First-principles data

Sn3PtSe8 (space group P2/m), neutral Pt interstitial, 24-atom cell, from the pure elements by PBE+D3(BJ) => defect formation energy 0.90 eV
GaInSb2 (space group P3m1) by GGA-PBEsol => V/N 31.6 Å^3/atom
Bi2FeO6Sc (space group R3), neutral oxygen vacancy defect (site 1 of 2), 30 atoms per supercell, pure elements as reference by GGA-PBEsol (remark: not the ground state) => defect formation energy 3.98 eV
Ge3Si2 (space group R-3m), neutral native silicon interstitial, Ge-rich environment, 30 atoms per supercell by PET-OMat-S (machine-learned potential) => defect formation energy 3.31 eV
CrNbO4 (space group I-4m2), (100) surface, 5.8 Å thick layer by GGA-PBEsol => net magnetization 0.46 μB/atom
Fe (space group Fm-3m) by PET-OMat-S (machine-learned potential) => V/N 10.3 Å^3/atom; vs measured: volume 11.58 Å³/atom (diffraction)
CTaTi (space group Imma), neutral tantalum vacancy defect, 24-atom simulation cell by GGA-PBEsol => average outward displacement of the defect's nearest neighbors 0.003 Å, max. displacement of host atoms 0.127 Å
hexagonal Cl3La (space group P6_3/m), (0001) surface, 4.4 Å thick layer by HSE => calculated band gap 6.47 eV; vs measured: bulk Cl3La (P63/m): band gap 7.0 eV
Al2GeO7Si (space group Cm) by rigid-ion Morse (force field) => V/N 10.3 Å^3/atom
Bi2LiNaO6 (space group R32) by GGA-PBEsol => max. Γ phonon freq. (computed cell) 637.1 cm⁻¹
rutile SnO2 (space group P42/mnm), (100) surface, 7.2 Å film by HSE06@PBE => ionization energy 9.19 eV; vs measured: SnO2 (P42/mnm): ionisation energy 8.6 eV
orthorhombic B2Os (space group Pmmn) by GGA-PBEsol => V/N 9.1 Å^3/atom; vs measured: volume 9.14 Å³/atom (diffraction)
GaSbSe2Te (space group R3m), ultrathin sheet, number of layers: 1 by revPBE+D3(BJ) (remark: doubtful) => electron affinity (EA) 4.16 eV
AlAsGaSb (space group P3m1), (11-20) surface, 8.3 Å thick layer by GGA-PBEsol => calculated band gap 0.98 eV
orthorhombic GeS, ultrathin sheet, number of layers: 1 by GLLB-SC => calculated band gap 2.72 eV; vs measured: GeS (Pnma): band gap 1.6 eV (nanostructure, 60 layers, absorption edge)
GeNi2Si (space group Pmm2), (110) surface, 4.6 Å thick layer by DFT-LDA => surface energy σ 1.17 J m-2
Bi2KLiO6 (space group R32) by MACE-MPA-0+D3(BJ) (machine-learned potential) => max. Γ phonon freq. (computed cell) 673.8 cm⁻¹
O4TiV (space group Cmmm), neutral boron interstitial, 24-atom simulation cell by DFT-LDA => electronic DOS in a window of about ±0.4 eV centered on the Fermi energy 0.452 states/eV per atom, spin polarization near the Fermi level 56.73 %, net spin magnetic moment per cell 6.934 μ_B, largest single-site spin moment (m_max) 1.079 μ_B
W3Ge2Si4 (space group Fmm2), (100) surface, 9.2 Å film by r²SCAN => electronic DOS in a window of about ±0.2 eV centered on the Fermi energy 0.498 states/eV per atom
chalcopyrite CuAlSe2 (space group I-42d) by GGA-PBE => V/N 22.2 Å^3/atom; vs measured: volume 21.54 Å³/atom (diffraction)
galena (PbS), phosphorus replacing sulfur, 1 of 16 replaced by DFT-LDA (remark: doubtful: it includes the strain energy of another functional's geometry) => energy of substitution 1.78 eV
epsilon-FeSi (space group P2_13), (001) surface, 11.2 Å thick layer by SCAN (remark: doubtful) => calculated band gap 0.00 eV; vs measured: bulk FeSi (cubic, P213): band gap 0.06 eV (approximate, below 100 K; gap closes at higher temperature)
Ti2GeO6 (space group C222) by rigid-ion Morse (force field) => V/N 18.5 Å^3/atom
InO4ScZn (space group R3m) by GGA-PBEsol => unit-cell edge length a 3.395 Å, length of lattice vector c 26.38 Å, theoretical density 5.471 g/cm^3, average nearest-neighbor distance 2.025 Å, minimum nearest-neighbour distance 1.960 Å
O8SiSn3 (space group Cmmm), neutral tin vacancy defect (site 1 of 2), 24-atom simulation cell by HSE03 => calculated max. energy gap near EF 1.079 eV, calculated gap between the highest occupied and lowest unoccupied levels 0.190 eV, net spin magnetic moment per cell 3.998 μ_B, largest single-site spin moment (m_max) 0.701 μ_B
Co3GeMo3Si2Sn (space group Pm) by r2SCAN+rVV10 => electronic DOS in a window of about ±0.4 eV centered on the Fermi energy 0.815 states/eV per atom
AlO3Y (space group R-3c), (11-20) surface, 10.6 Å thick layer by GGA-PBE => ionization energy 6.45 eV
Al4AsP3 (space group Cm), (010) surface, 9.8 Å thick layer by GGA-PBEsol => surface energy σ 0.94 J m-2
ZrTiO4 (space group P2/c) by WC (remark: doubtful: it includes the strain energy of another functional's geometry) => ΔHf -3.29 eV per atom; vs measured: ZrTiO4 (alloy, Pbcn): formation enthalpy -2024 kJ/mol (298.15 K, oxide-melt solution calorimetry)
LiC6 (space group P6/mmm), (10-10) surface, 7.5 Å film by GGA-PBEsol => average nearest-neighbor distance 1.486 Å, z_max − z_min of the slab's atomic positions 6.107 Å, minimum nearest-neighbour distance 1.292 Å
rock salt AgCl by GGA-PBE => calculated band gap 0.90 eV; vs measured: band gap 3.25 eV (NaCl structure, indirect, at low temperature)
BiGeSb3Te7 (space group P3m1) by r2SCAN+rVV10 => unit-cell edge length a 4.296 Å, length of lattice vector c 24.19 Å